cubic iron [Fm-3m, No. 225] by rVV10 -> atomic volume 11 Å³/atom; vs measured: volume 11.58 Å³/atom (diffraction)